Simulation summary

We ran DFT-PBE on the B_N defect in Ti2CN in R-3m (1-in-7 replacement) and found that its density of electronic states g(E) within roughly 0.4 eV on either side of the Fermi level is 0.283 states/eV per atom.

When the Sn_As defect (next to 1 Al and 3 Ga) in CuPt-ordered GaAlAs2 (1-in-14 replacement) is calculated with DFT (r2SCAN) (remark: doubtful: it includes the strain energy of another functional's geometry), the substitutional energy is 2.2 eV.

We ran DFT (LDA) on the Zn_Ga defect in NaLiGaH2 in I4mm (1-in-5 replacement) and found that its density of electronic states g(E) within roughly 0.4 eV on either side of the Fermi level is 0.117 states/eV per atom.

We ran SevenNet-l3i5 (machine-learned potential) on a (100) slab of TiVO4 in I-4m2 (thickness t = 3.7 Å) and found that its surface formation energy is 0.4 J m-2.

When the neutral Pt_Si defect in tetragonal Pt2Si (24 atoms per supercell) is calculated with DFT-PBEsol, the average outward relaxation of the first-neighbor shell around the defect is 0.114 Å and the max. displacement of host atoms is 0.132 Å.

We ran DFT-PBE on the Be_B defect (site 2 of 4) in GaB4P5 in Cm (1-in-12 replacement) and found that its calculated width of the largest electronic gap close to E_F is 0.434 eV and its calculated electronic gap between occupied and empty levels is 0.000 eV.

We ran DFT-PBE on a slab model of the (001) surface of LiI (thickness t ≈ 15 Å) and found that its ionization energy is 6.0 eV.

When a neutral S vacancy (next to 4 Zn) in CdZnS2 in R3m (32-atom cell, from the pure elements) is calculated with PET-OMAD-S (machine-learned potential), the energy of formation is 3.6 eV.

We ran PBEsol+D3(BJ) on the Mg_Sb defect in tellurantimony (Sb2Te3) (1-in-14 replacement) (remark: doubtful: it includes the strain energy of another functional's geometry) and found that its substitutional energy is -1.5 eV.

Measurements on SiO2 (P41212) find a volume of 14.27 Å³/atom (diffraction). We ran LAK on α-cristobalite SiO2 in P41212 and found that its average volume per atom is 14 Å^3/atom.

We ran DFT-PBEsol on the La_Ba defect (site 3 of 3) in gamma-Ba4Ta2O9 in P63/m (1-in-8 replacement) (remark: doubtful) and found that its substitutional energy is -0.2 eV.

We ran DFT-PBEsol on the neutral Mg_i defect in CaMgTe2 in P3m1 (36-atom simulation cell, +1.2% equibiaxial strain parallel to (0001)) and found that its calculated width of the largest electronic gap close to E_F is 1.214 eV and its calculated electronic gap between occupied and empty levels is 0.217 eV.

When ReMoS2Se2 in C2/m is calculated with PBE+D3(BJ), the density of electronic states g(E) within roughly 0.4 eV on either side of the Fermi level is 0.403 states/eV per atom.

We ran DFT (LDA) on a 2D slab of TaS2 in R-3m (1-layer) (remark: doubtful: it includes the strain energy of another functional's geometry) and found that its E_f is -1.1 eV atom⁻¹.

We ran DFT-PBEsol on a (100) slab of RuVO4 in Cmmm (thickness t = 13.0 Å) and found that its surface formation energy is 1.1 J m-2.

When a (010) slab of Mg2SnO4 in Pbam (thickness t = 9.8 Å) is calculated with DFT-PBE (remark: doubtful: it includes the strain energy of another functional's geometry), the surface formation energy is 1.1 J m-2.